Simulation summary

When InSb (F-43m) is measured, the ionisation energy is 4.8 eV (photoemission threshold). DFT (r2SCAN) predicts that the (10-10) surface of wurtzite InSb (P63mc) (8.0 Å film) has an ionization energy of 4.8 eV.
In experiments on bulk BN (phase not stated), the band gap is 6.0 eV. HSE06@PBE predicts that w-boron nitride (11-20) (5.1 Å thick layer) has a theoretical band gap of 5.4 eV.
DFT (PBE) predicts that a neutral interstitial hydrogen atom (H_i) in alpha-tellurium dioxide (24-site supercell) has a largest shift of a host atom of 0.312 Å.
MACE-MPA-0 (machine-learned potential) gives pyrite iridium oxide (110) (8.6 Å thick layer) a surface energy of 1.8 J/m2.
DFT (PBE) gives body-centered cubic vanadium (311) (5.0 Å thick layer) a density of states within about 0.2 eV of the Fermi level of 1.773 states/eV per atom.
Experiment gives SiO2 (P42/mnm) an optical gap of 8.75 eV (single crystal, 290 K, optical absorption threshold). HSE06@PBE gives α-quartz SiO2 (P3221) a theoretical smallest direct gap of 7.875 eV.
PBE+D3(BJ) predicts that phosphorus at the germanium position (P_Ge) in SnGe (R-3m, no. 166) (P doping level: 25%) has a density of states within about 0.4 eV of the Fermi level of 0.214 states/eV per atom.
DFT (PBE) predicts that sulfur at the nitrogen position (S_N) (next to 3 Ga and 1 In) in InGaN2 (Pmn21, no. 31) (S doping level: 6.25%) has a lattice constant a of 3.439 Å, a lattice constant b of 5.991 Å, a lattice constant c of 5.592 Å, a mean distance from the doped site to its 4 nearest neighbours of 2.420 Å and a change in volume per atom of 4.438 %.
RPBE+D3 gives a 2D sheet of Bi2Sb2SeSTe4 (remark: doubtful) an ionization energy of 5.7 eV.
DFT (PBE) predicts that the (010) surface of NbWB2 (Amm2) (4.8 Å film) has a work function of 4.2 eV.
PET-OMAD-S (machine-learned potential) gives the (11-20) surface of ZnSiN2 (R3m) (9.2 Å film) a surface energy of 1.2 J/m2.
DFT (r2SCAN) predicts that Mo substituting for Fe in ScFeGe (P31m) (1 in 9) has a density of states within about 0.4 eV of the Fermi level of 0.542 states/eV per atom, a spin polarisation near the Fermi level of -30.68 %, a net spin moment of the cell of 21.42 μB and a largest spin moment on one atom of 2.930 μB.